DFT results

ordered GaP0.5As0.5 (P-4m2, no. 115) (using the In2PAs cell parameters) was studied in DFT (PBEsol) (remark: without LO-TO splitting), where its highest optical phonon frequency at Γ equals 256 1/cm.

Within r2SCAN meta-GGA, Au4NbMg3 (P4/mmm, no. 123) (ε_biax = +2% in the (001) plane, all other strains zero) is found to have a mean distance to the closest neighbouring atom of 2.869 angstrom, a shortest Au–neighbor distance in the first coordination shell of 2.856 angstrom and a maximum distance from Au to its first-shell neighbors of 3.171 angstrom.

Within PET-OMat-S (machine-learned potential), stannite CdCu2SiTe4 (+2.4% (110) biaxial strain) is found to have an energy difference ΔE with respect to the unstrained lattice of 8.604 meV atom⁻¹ and an avg. in-plane stress (+ = tension) of 1.980 GPa.

Ca5B3O9F (Cm, no. 8) was studied in PBEsol0, where its calculated smallest valence-to-conduction band gap at the same k-point equals 6.602 eV.

stannous bromide (Pnma, no. 62) (+1.5% strain applied along the [001] axis) was studied in DFT-LDA, where its volume equals 28.9 Å³ per atom.

ilmenite-type magnesium metastannate was studied in SOGGA11, where its volume equals 11.7 Å³ per atom.

WLu6O12 (R-3, no. 148) was studied in PET-OMAD-S (machine-learned potential), where its volume equals 12.9 Å³ per atom.

Within r²SCAN-L, Mg2Hg4SSe5 (P3m1) (-1% biaxial strain in the (0001) plane) is found to have a volume of 28.0 Å³ per atom.

Within DFT (PBEsol), Ac2SeH4 (R-3m) is found to have a wavenumber of the lowest-lying optical phonon at the Brillouin zone centre (negative if imaginary) of 63.90 1/cm, an average ε∞ of 6.683, an orientationally averaged refractive index in the long-wavelength limit of 2.585 and a refractive index difference ne − no of -0.054.

Within SCAN+rVV10, Al2Fe3B2 (Cmmm, no. 65) (remark: doubtful: it includes the strain energy of another functional's geometry) is found to have a formation energy per atom of -0.37 eV/atom.

Fe3NiSi4 (R3) was studied in SevenNet-l3i5 (machine-learned potential), where its formation energy per atom equals -0.57 eV/atom.

CoPuC2 (Amm2, no. 38) was studied in PBEsol+SOC, where its net magnetic moment μ equals 1.07 μ_B/atom.

Within PET-OMat-S (machine-learned potential), Sn5S4Se (I4/m) (remark: without LO-TO splitting) is found to have a highest optical phonon frequency at Γ of 185 1/cm.

Within r2SCAN meta-GGA, In4PtNi3Sr4 (Pm, no. 6) is found to have a mean distance between the platinum site and the 9 closest atoms of 3.038 angstrom.

Within optB88-vdW, Sn2NiPd3Sb6 (R-3, no. 148) (using the Pd3AuSn2Sb6 cell parameters) is found to have a calculated E_gap of 0.00 eV.

NiAg2SiTe4 (I-42m, no. 121) was studied in r2SCAN meta-GGA, where its volume equals 28.0 Å³ per atom.

Measurements on PtZrSi (Pnma) find a volume of 16.17 Å³/atom (295 K, diffraction). Within DFT (PBEsol), PtZrSi (Pnma, no. 62) is found to have a volume of 16.1 Å³ per atom.

Within AM05, CdSnZn2Te4 (Fmm2) is found to have a calculated E_gap of 0.66 eV.

Within r2SCAN meta-GGA, CoPtNiSi3 (Pmm2) (-1.2% uniaxial strain along [100]) is found to have a maximum distance from Si to its first-shell neighbors of 3.060 angstrom and an avg. transverse strain εT of 0.557 %.

Measurements on unstrained Ni2ZrSi2 (I4/mmm) find a volume of 13.61 Å³/atom (diffraction). Ni2ZrSi2 (I4/mmm, no. 139) (+2% (001) biaxial strain) was studied in TM, where its volume equals 13.7 Å³ per atom.

In experiments on EuPo (Fm-3m), the volume is 37.93 Å³/atom (diffraction). europium polonide (Fm-3m, no. 225) was studied in r2SCAN meta-GGA, where its volume equals 37.7 Å³ per atom.

As measured, C8H6N2S6 (P21/c) at ambient pressure has a volume of 13.60 Å³/atom (150 K, diffraction). C8H6N2S6 (P2_1/c, no. 14) (pressurized to 1.5 GPa) was studied in r²SCAN+D3(BJ)-ATM, where its volume equals 12.3 Å³ per atom.

MoZr2Ge2 (P4/mbm, no. 127) was studied in PET-OMAD-S (machine-learned potential), where its volume equals 17.4 Å³ per atom.

Ga2CuNiPt4 (P4/mmm, no. 123) was studied in r2SCAN meta-GGA, where its volumetric mass density equals 15.63 g cm⁻³, its mean distance to the closest neighbouring atom equals 2.621 angstrom, its unit-cell parameter a equals 4.417 angstrom, its lattice constant c equals 5.674 angstrom and its mean distance between the platinum site and the 14 closest atoms equals 2.798 angstrom.